Computed values

compound, symmetry, case, theory, remark, result, experiment
Nb2O5, Cmmm, -, LDA, -, volume 13 Å³ per atom, Nb2O5 (C2/c): volume 11.91 Å³/atom (diffraction)
PbSi5, P3m1, "Al substituting for Pb, 1 in 4", PBEsol, -, density of states within about 0.4 eV of the Fermi level 0.120 states/eV per atom, -
beta-Co, -, "neutral lattice vacancy (V_Co), vs. pure elements, 27 atoms/cell", PBEsol, -, formation energy 2.0 eV, "Co (fcc, Fm-3m): vacancy formation energy 1.25 eV (polycrystal, 833 to 1333 K, inferred from quenched-in internal friction, attribution to single vacancies uncertain, quenching)"
Mn, "Fm3̄m, no. 225", "neutral lattice vacancy (V_Mn), vs. pure elements, 27 atoms/cell", PBE, doubtful, formation energy 2.5 eV, -
FeNiB₂, "Pmc2₁, no. 26", "(010) facet, d_slab = 11.8 Å", r2SCAN, doubtful, work function 5.2 eV, -
Co₄HfZrSi₄, "C2/m, no. 12", "(010) facet, d_slab = 3.7 Å", PET-OMat-S (machine-learned potential), -, surface energy 2.3 J/m², -
wurtzite SiC, -, "neutral C-on-Si antisite (C_Si), 36-atom supercell, C-rich conditions", PBEsol, -, formation energy 3.0 eV, -
ZrO2, P42/nmc, "(100) surface, 7.2 Å film", PW91, -, electron affinity 2.4 eV, ZrO2 (phase not stated): electron affinity 2.4 eV
MnNi₂Si, -, "(110) surface slab, approximately 8 Å thick", PBE, -, work function 4.6 eV, -
Sc₃InAlN₅, "I4mm, no. 107", "(110) facet, d_slab = 6.7 Å", PBE, doubtful: it includes the strain energy of another functional's geometry, surface energy 0.9 J/m², -
HgZn₃S₄, "P4̄m2, no. 115", "Sb at the Hg position (Sb_Hg), +1.2% biaxial strain in the (001) plane (indexed on the ordered cell), 1 in 4", PBE, "doubtful: the moment doesn't fit the electron count, so bands are partly filled on this k-mesh", theoretical widest gap near the Fermi level 1.008 eV; theoretical gap between filled and empty levels 0.000 eV, -
GaAlN₂, "P3m1, no. 156", -, PBE0, -, theoretical widest gap near the Fermi level 4.692 eV; theoretical gap between filled and empty levels 4.692 eV, -